First-principles data

HSE06 gives GdIn<sub>2</sub> (P6/mmm) a calculated band gap E<sub>g</sub> of 0.00 eV.
PBEsol gives D022-type trinickel aluminide an E<sub>f</sub> of -0.41 eV atom⁻¹. Experimentally, Ni3Al (Pm-3m) has a formation enthalpy of -162 kJ/mol (solution calorimetry).
r²SCAN gives cadmium metagermanate (CdGeO<sub>3</sub>) (R-3c) an E<sub>f</sub> of -1.59 eV atom⁻¹.
r²SCAN predicts that Cs<sub>2</sub>TeAt<sub>6</sub> (I4/m) (at the lattice parameters of Rb<sub>2</sub>TeAt<sub>6</sub>) has a harmonic mean of the directional hole effective masses of 1.350 m0.
LAK predicts that CuCNTe (P63mc) has an E<sub>f</sub> of 0.24 eV atom⁻¹.
PBEsol predicts that Mo<sub>2</sub>WGe<sub>2</sub> (P4/mbm) has a C<sub>33</sub> of 315.4 GPa, a C<sub>44</sub> of 138.1 GPa, a Voigt-Reuss-Hill Poisson ratio ν<sub>VRH</sub> of 0.345, a v<sub>L</sub> (polycrystal) of 5.419 km s⁻¹, a transverse sound velocity v<sub>t</sub> of the polycrystalline aggregate of 2.638 km s⁻¹ and a θ<sub>D</sub> from elastic constants of 357.9 K.
r2SCAN+SOC gives Ba<sub>2</sub>Pt<sub>2</sub>Pd<sub>2</sub>P<sub>3</sub> (I-4m2) (at the lattice parameters of Ca<sub>2</sub>Pt<sub>2</sub>Pd<sub>2</sub>P<sub>3</sub>) a DOS within ~0.2 eV of E<sub>F</sub> of 0.443 states/eV per atom.
AM05 gives Cu2InMnSe4 (I-42m) a DOS within ~0.2 eV of E<sub>F</sub> of 0.314 states/eV per atom, an electron spin polarization in an energy window around E<sub>F</sub> of 98.92 % and a highest spin magnetic moment among all atomic sites of 3.798 μB.
rVV10 predicts that C<sub>4</sub>H<sub>6</sub>N<sub>4</sub>O<sub>3</sub>S<sub>2</sub> (P-1) (biaxial ε<sub>∥</sub> = -1%, (100) plane) has an average volume per atom of 10.5 Å3/atom. In experiments on unstrained C4H6N4O3S2 (P-1), the volume is 10.81 Å³/atom (100 K, diffraction).
MACE-MPA-0 (machine-learned potential) predicts that AgSn<sub>2</sub>Se<sub>3</sub> (C2/m) (ordered variant in C2/m) has an E<sub>f</sub> of -0.34 eV atom⁻¹.
PBEsol gives Ca<sub>2</sub>Pt<sub>2</sub>In (C2/c) (biaxial ε<sub>∥</sub> = +0.5%, (100) plane) an average volume per atom of 22.2 Å3/atom.
r²SCAN gives Sc<sub>2</sub>Pd<sub>9</sub>Ga (P4/mmm) an average volume per atom of 15.4 Å3/atom.